AlTaO4 in C2/m by GGA-PBE => length of lattice vector a 12.24 Å, unit-cell parameter b 3.803 Å, lattice parameter c 6.505 Å, density 6.261 g/cm³, average nearest-neighbor distance 1.876 Å, conventional-cell β 107.7 degrees; vs experiment: a = 12.135, b = 3.776, c = 6.449 Å (database entry for the structure in Z. Anorg. Allg. Chem. 596, on the paper's own axes); AlTaO4 (alumotantite, Pbcn): density = 7.47 g/cm³
NaLiMn2O4 in Pmm2, point defect Ni_{Mn} (site 2 of 2), 25% Ni-doped by GGA-PBEsol => length of lattice vector a 2.800 Å, unit-cell parameter b 4.661 Å, lattice parameter c 5.979 Å, mean dopant-site bond length (CN = 4) 1.859 Å, relative change in volume per atom -3.676 %
MoNi in P4/mmm by GGA-PBEsol => length of lattice vector a 2.606 Å, lattice parameter c 3.749 Å, density 10.09 g/cm³, average nearest-neighbor distance 2.606 Å, minimum atomic pair distance r_min 2.606 Å
GeSiO4 in P2_1/c, point defect Al_{Si}, 1/6 substitution by GGA-PBE => length of lattice vector a 5.194 Å, unit-cell parameter b 4.380 Å, lattice parameter c 5.195 Å, mean dopant-site bond length (CN = 6) 1.898 Å, relative change in volume per atom 1.294 %
Sn2GeSi in R3m, point defect Bi_{Sn} (next to 1 Ge and 3 Si), 1/14 substitution by GGA-PBEsol => length of lattice vector a 4.295 Å, lattice parameter c 21.18 Å, mean dopant-site bond length (CN = 4) 2.742 Å, relative change in volume per atom 1.597 %
HgCr2S4 in I4_1/amd, point defect Cu_{Hg}, 1/4 substitution by GGA-PBEsol => length of lattice vector a 7.095 Å, lattice parameter c 10.07 Å, mean dopant-site bond length (CN = 4) 2.293 Å, relative change in volume per atom -3.452 %
cubic LuH2 by r²SCAN => length of lattice vector a 5.003 Å; vs experiment: a = 5.032 Å (cubic fluorite, powder XRD)
HfTiO4 in Pmma by r²SCAN => length of lattice vector a 3.894 Å, unit-cell parameter b 3.882 Å, lattice parameter c 10.04 Å, density 6.356 g/cm³, average nearest-neighbor distance 1.983 Å, minimum atomic pair distance r_min 1.947 Å; vs experiment: HfTiO4 (Pbcn): density = 7.21 g/cm³
SnSiO4 in P-42_1m by GGA-PBE => length of lattice vector a 4.525 Å, lattice parameter c 5.966 Å
InCl in Cmcm by rVV10 => length of lattice vector a 4.299 Å, unit-cell parameter b 12.25 Å, lattice parameter c 4.502 Å
Bi2Sb2STe5 in P-1 by PBE+D3(BJ) => length of lattice vector a 4.263 Å, unit-cell parameter b 7.368 Å, lattice parameter c 10.26 Å
WSSe, 2D sheet by r²SCAN => length of lattice vector a 3.246 Å, distance between the outermost atomic planes 3.220 Å
Sn5Ge4Si in Cm by GGA-PBEsol => length of lattice vector a 7.448 Å, unit-cell parameter b 4.307 Å, lattice parameter c 17.84 Å
Ti2NbN3 in I4/mmm by GGA-PBE => length of lattice vector a 3.052 Å, lattice parameter c 12.91 Å, density 6.372 g/cm³, average nearest-neighbor distance 2.116 Å, minimum atomic pair distance r_min 2.094 Å
spinel CdCr2Se4 in Fd-3m by GGA-PBEsol => length of lattice vector a 10.68 Å, density 5.800 g/cm³, average nearest-neighbor distance 2.528 Å, Cd–neighbour distance averaged over the 4 closest atoms 2.599 Å; vs experiment: a = 10.74 Å (cubic spinel, 300 K, X-ray diffraction), density = 5.702 g/cm³ (spinel, X-ray density)
Na2MgZnAs2 in P-4m2, under -2% of biaxial strain in the (001) plane by GGA-PBEsol => length of lattice vector a 4.138 Å, lattice parameter c 7.199 Å
MoSi3C4 in P3m1, Sb substituting for Si (site 3 of 3), 1 in 12 by r²SCAN => length of lattice vector a 3.116 Å, lattice parameter c 10.74 Å, mean dopant-site bond length (CN = 4) 2.065 Å, relative change in volume per atom 2.611 %
CdZnSe2 in P6_3mc, point defect P_{Se} (next to 1 Cd and 3 Zn), (0001) biaxial strain ε∥ = -1.5% (ordered-cell indexing), 1 of 16 sublattice sites by GGA-PBEsol => length of lattice vector a 4.068 Å, lattice parameter c 13.79 Å, mean dopant-site bond length (CN = 4) 2.355 Å, relative change in volume per atom -0.183 %
CdSnTe3 in R3m, vanadium incorporated on the tin sublattice, 1/7 substitution by GGA-PBE => length of lattice vector a 4.374 Å, lattice parameter c 27.86 Å, mean dopant-site bond length (CN = 6) 2.753 Å, relative change in volume per atom -0.350 %
NbHfTe4 in P-6m2 by rev-vdW-DF2 => length of lattice vector a 3.778 Å, lattice parameter c 13.86 Å
ZnS in I-4m2, biaxially strained by -1.5% in the (001) plane by GGA-PBE => length of lattice vector a 3.785 Å, lattice parameter c 5.540 Å
CrTaSe4 in P-6m2, point defect Mo_{Ta}, 1/4 substitution by rev-vdW-DF2 (remark: doubtful) => length of lattice vector a 3.317 Å, lattice parameter c 12.71 Å, mean dopant-site bond length (CN = 6) 2.551 Å, relative change in volume per atom -1.254 %
WMoSeTe3 in P3m1, point defect P_{Se}, 1/4 substitution by rev-vdW-DF2 => length of lattice vector a 3.482 Å, lattice parameter c 13.60 Å, mean dopant-site bond length (CN = 3) 2.423 Å, relative change in volume per atom -1.217 %
In2Al3As5 in R3m, point defect Ge_{Al} (site 3 of 3), 16.7% Ge-doped by GGA-PBEsol => length of lattice vector a 4.167 Å, lattice parameter c 50.22 Å, mean dopant-site bond length (CN = 4) 2.487 Å, relative change in volume per atom 0.928 %